First-principles data

In the lab, AuAl2 (Fm-3m) at ambient pressure shows a volume of 18.00 Å³/atom (diffraction). When purple plague (AuAl₂) (Fm3̄m) (under 16 GPa pressure) is calculated with rev-vdW-DF2, the mean atomic volume is 16.5 Å^3/atom.

We ran MACE-MPA-0 (machine-learned potential) on GeBiInTe₄ (I4̄m2) (under 8 GPa pressure) and found that its mean atomic volume is 28.5 Å^3/atom.

We ran DFT-PBE on Ba₄Sn₃PbO₁₂ (Im3̄m) and found that its mean atomic volume is 15.1 Å^3/atom.

When Hg₄SSe₂Te (P3m1) is calculated with DFT-r2SCAN, the mean atomic volume is 30.1 Å^3/atom.

In the lab, Co (Fm-3m) shows a volume of 11.13 Å³/atom (291 K, diffraction). When Co (Fm-3m) is calculated with vdW-DF-cx, the mean atomic volume is 10.4 Å^3/atom.

When hafnium disulphide (P6₃mc) is calculated with optB88-vdW, the mean atomic volume is 22.5 Å^3/atom.

We ran DFT-r2SCAN on GaAlPSb (Pmm2) and found that its mean atomic volume is 24.6 Å^3/atom.

When NbWGe₂ (Pmmm) (under 3 GPa pressure) is calculated with SCAN, the mean atomic volume is 15.7 Å^3/atom.

We ran DFT-PBE on PbGe₂ (P6̄m2) and found that its mean atomic volume is 29.8 Å^3/atom.

When Ti3Cu (P4/mmm) is measured, the volume is 15.53 Å³/atom (diffraction). When Ti₃Cu (Pm3̄n) is calculated with LAK, the mean atomic volume is 16.1 Å^3/atom.

When TiNiCd (P6̄2m) is calculated with SevenNet-0 (machine-learned potential) (remark: doubtful: it relaxed to a cell whose proportions differ from the given one's by over 8%), the mean atomic volume is 15.8 Å^3/atom.

As measured, PtSb2 (Pa-3) has a volume of 22.28 Å³/atom (diffraction). When pyrite-type platinum diantimonide is calculated with DFT-PBE, the mean atomic volume is 23.4 Å^3/atom.